| crystal | symmetry | case | theory | remark | result | expt. |
|---|---|---|---|---|---|---|
| DyNiGe3 (dysprosium nickel germanide) | Cmmm | - | r2SCAN | - | ρ 8.21 g/cm3; formation energy ΔEcp relative to the most competing phases -13 meV per atom; total density of states (TDOS) at EF 0.25 per eV per atom | - |
| YFeZnGe2 (yttrium iron zinc germanide) | P3m1 | - | r2SCAN | - | ΔEf -0.33 eV atom⁻¹ | - |
| YC (yttrium carbide) | P-6m2 | - | r²SCAN+rVV10 | - | ΔEf -0.18 eV atom⁻¹ | - |
| Ag-Bi compound AgBi3 | P3m1 | - | r²SCAN+rVV10 | - | ρ 9.87 g/cm3; formation energy ΔEcp relative to the most competing phases 19 meV per atom; E_coh 2.68 eV atom⁻¹; total density of states (TDOS) at EF 0.15 per eV per atom | - |
| CaMgO2 (calcium magnesium oxide) | R-3m | - | r²SCAN+rVV10 | - | ρ 3.51 g/cm3; formation energy ΔEcp relative to the most competing phases 92 meV per atom; E_coh 5.49 eV atom⁻¹ | - |
| BaSn2AsN | C2/m | - | r2SCAN | - | ρ 5.44 g/cm3; formation energy ΔEcp relative to the most competing phases 199 meV per atom; E_coh 3.61 eV atom⁻¹; total density of states (TDOS) at EF 0.16 per eV per atom | - |
| tetragonal WSi2 | I4/mmm | (101) surface | r2SCAN | - | surface energy σ 2.27 J/m² | - |
| CaLa2IrO6 | P2/c | - | r2SCAN | - | magnetization M 0.00 μB/atom | - |
| Sc-Ti-Co compound ScTiCo2 | Fm-3m | double counting: fixed, bands: r2scan, kelvin: 600 | r²SCAN+DMFT at 600 K with a fixed double counting | - | smaller of the magnetic-ion shares of the valence and conduction band edge states in DMFT, taken as 0 when no gap exists or a wide band sets it 0.00 % | - |
| LiBaAs (lithium barium arsenide) | P-6m2 | - | HSEsol | - | atomic volume 26.2 Å3/atom | - |
| CuB2O4 | I-4 | - | r²SCAN+U | - | maximum atomic magnetic moment μ_max 0.73 μB; magnetization 0.00 T; energy by which FM order is favored over the best competing order -1 meV per magnetic atom | - |
| Al3FeZnCu2Te8 | Cmm2 | - | r²SCAN+rVV10 | - | atomic volume 28.3 Å3/atom | - |
| YBiO | I4/mmm | - | r²SCAN+rVV10 | - | ρ 7.79 g/cm3; formation energy ΔEcp relative to the most competing phases 50 meV per atom; E_coh 5.69 eV atom⁻¹; total density of states (TDOS) at EF 0.20 per eV per atom | - |
| Nb2Fe3Zn | P63/mmc | - | r2SCAN | - | magnetization M 0.00 μB/atom | - |
| SbAs | Pnma | - | r²SCAN+rVV10 | - | atomic volume 27.3 Å3/atom | SbAs (R-3m): volume = 25.35 Å³/atom (diffraction) |
| Ge3Si | R-3m | - | r2SCAN | - | ρ 4.63 g/cm3; formation energy ΔEcp relative to the most competing phases 7 meV per atom; E_coh 4.07 eV atom⁻¹ | - |
| Co-Ni compound Co4Ni | I4/m | - | r2SCAN | - | G 86 GPa; Young's modulus 228 GPa | - |
| SbO2 | Cm | no spin | r2SCAN | - | ΔEf -1.34 eV atom⁻¹ | SbO2 (orthorhombic, Pna21): formation enthalpy = -1.55 eV/atom (298 K) |
| AlF3 (aluminum fluoride) | Fd-3m | - | HSE06 | - | theoretical bandgap 10.37 eV | AlF3 (R-3c): band gap = 11.0 eV (approximate value) |
| MoN9 | Pm-3m | (310) facet | r2SCAN | may be polar | surface energy σ 0.09 J/m² | - |
| BeSiN2 | Pmc21 | - | AFQMC on the volume (against r²SCAN) | - | relative change in cell volume on going from DFT to auxiliary-field QMC 0.6 % | - |
| Ca3MoO5 | P-1 | - | r2SCAN | the magnetic order is undecided | maximum atomic magnetic moment μ_max 1.09 μB; magnetization 0.20 T; energy by which FM order is favored over the best competing order 0.0 meV per magnetic atom | - |
| CsCl-type RbBr | - | - | AFQMC on cohesion (with the RPA's size correction) | - | atomisation energy per atom calculated with AFQMC 3.10 eV atom⁻¹; proportion of the cohesion energy arising from correlation effects 28 % | RbBr (Fm-3m): cohesive energy = 3.05 eV per atom |
| SrB2O3(OH)2 | P2/c | - | r²SCAN+rVV10 | - | ρ 3.57 g/cm3; formation energy ΔEcp relative to the most competing phases -7 meV per atom; E_coh 5.77 eV atom⁻¹ | - |
| TcAlLaSrO6 | Pmma | - | r2SCAN | - | ΔEf -2.99 eV atom⁻¹ | - |
| GeSi2H | P-1 | (010) surface | r2SCAN | may be polar | surface energy σ 0.92 J/m² | - |
| KSnNb2N5 (potassium tin niobium nitride) | Pna21 | spin-paired calculation | r2SCAN | - | ΔEf -0.63 eV atom⁻¹ | - |
| BCN | Cm | - | r²SCAN+rVV10 | - | ΔEf -0.89 eV atom⁻¹ | - |
| La2NbO5 (lanthanum niobium oxide) | P4mm | - | r2SCAN | - | ρ 5.17 g/cm3; formation energy ΔEcp relative to the most competing phases 215 meV per atom; E_coh 6.82 eV atom⁻¹; total density of states (TDOS) at EF 0.17 per eV per atom | - |
| Li(CF4)3(PF6) | P-1 | - | r²SCAN+rVV10 | - | atomic volume 14.1 Å3/atom | - |
| Cu3GaTe4 | I-42m | - | r²SCAN+rVV10 | - | ΔEf -0.19 eV atom⁻¹ | - |
| InAl3N4 (indium aluminum nitride) | Cm | - | AFQMC on cohesion (against r²SCAN) | - | ΔE_coh (AFQMC − DFT) 0.07 eV atom⁻¹ | - |